Simulation summary

## ZrLi2TeO6 (space group R3)
PBE results
remark: doubtful: it includes the strain energy of another functional's geometry
formation energy: -1.98 eV/atom

## TiNiAl (space group Amm2), +1% uniaxial strain along [010]
MEAM (force field) results
energy relative to the unstrained cell: 0.602 meV/atom
uniaxial stress, positive in tension: 1.348 GPa

## Al2W3Hf3C4 (space group P3m1)
PET-OMat-S (machine-learned potential) results
shear modulus (Hill average): 115.8 GPa
Young's modulus (Hill average): 290.7 GPa
elastic constant C11: 332.6 GPa
elastic constant C12: 107.1 GPa
elastic constant C13: 149.9 GPa
elastic constant C33: 303.2 GPa

## B2 CoAl (space group Pm-3m), at 12 GPa
PW91 results
volume: 11.0 Å³/atom

## Fe11ReTb (space group Imm2)
PBE results
lattice constant a: 4.674 Å
lattice constant b: 8.420 Å
lattice constant c: 8.524 Å

## Co3NiSi8 (space group Cmmm), at 5 GPa
optB88-vdW results
density of states within about 0.4 eV of the Fermi level: 0.263 states/eV per atom

## InAlPSb (space group Pmm2)
optB88-vdW results
computed smallest direct gap: 0.165 eV

## TaVO4 (space group P-4m2)
optB86b-vdW+U results
net magnetic moment: 0.33 μB/atom

## Sc3Al2InN6 (space group P-1), P-1 order with 36% unlike pairs
r²SCAN results
volume: 10.7 Å³/atom

## TiZrHf2O8 (space group P2)
PBEsol results
lattice constant a: 5.550 Å
lattice constant b: 5.556 Å
lattice constant c: 5.856 Å
density: 6.508 g/cm³
mean distance to the nearest neighbour: 2.000 Å
β of the conventional cell: 118.1 °

## TaSbO5 (space group Pm)
LDA results
volume: 13.5 Å³/atom

## anatase-type ZrO2
MACE-MPA-0 (machine-learned potential) results
volume: 15.0 Å³/atom
experiment: ZrO2 (P21/c): volume 11.70 Å³/atom (diffraction)

## CsGeI2Br (space group Pmmm), -2% uniaxial strain along [100]
PBEsol results
computed smallest direct gap: 1.648 eV

## Hg2BrI (space group I4mm), +2% biaxial strain in the (110) plane
PBEsol results
strain normal to the (110) plane: -1.008 %

## Pt2YKSb2 (space group Pmm2)
r²SCAN results
density of states within about 0.2 eV of the Fermi level: 0.320 states/eV per atom

## rock-salt ZnS (space group Fm-3m)
SevenNet-l3i5 (machine-learned potential) results
volume: 16.8 Å³/atom
experiment: ZnS (P63mc): volume 19.81 Å³/atom (diffraction)

## Sn2PbSrO6 (space group I-42m)
MACE-MPA-0 (machine-learned potential) results
volume: 13.8 Å³/atom

## MoW3Se8 (space group Imm2), +1.5% uniaxial strain along [001]
rVV10 results
volume: 21.6 Å³/atom

## Ta3Ti3C4Si2 (space group P3m1)
LDA results
remark: doubtful: it includes the strain energy of another functional's geometry
formation energy: -0.79 eV/atom

## MgScPtSi (space group P63mc), -1.5% uniaxial strain along [1-100]
PBEsol results
lattice constant a: 4.264 Å
lattice constant c: 8.650 Å
density: 7.055 g/cm³
mean distance to the nearest neighbour: 2.636 Å
shortest distance from Pt to its first shell of neighbours: 2.456 Å
longest distance from Pt to its first shell of neighbours: 2.485 Å

## α-WO3 (space group P4/ncc)
r²SCAN results
remark: doubtful: it includes the strain energy of another functional's geometry
formation energy: -2.25 eV/atom
experiment: WO3 (monoclinic, P21/c): formation enthalpy -842.7 kJ/mol, or -2.184 eV/atom (298 K)

## WIn6O12 (space group R-3), -1% uniaxial strain along [1-100]
r²SCAN results
lattice constant c: 8.996 Å
density: 7.530 g/cm³
mean distance to the nearest neighbour: 2.021 Å
shortest distance from O to its first shell of neighbours: 1.927 Å
longest distance from O to its first shell of neighbours: 2.265 Å
mean transverse strain: 0.342 %
experiment: unstrained WIn6O12 (rhombohedral, R-3): a = 9.48, c = 8.941 Å (powder, X-ray diffraction)

## ScYN2 (space group R-3m)
PET-OMat-S (machine-learned potential) results
energy relative to the Cm order: -5.299 meV/atom

## tetragonal BaO2, +1.6% biaxial strain in the (100) plane
PBEsol results
volume: 16.3 Å³/atom
experiment: unstrained BaO2 (I4/mmm): volume 16.33 Å³/atom (diffraction)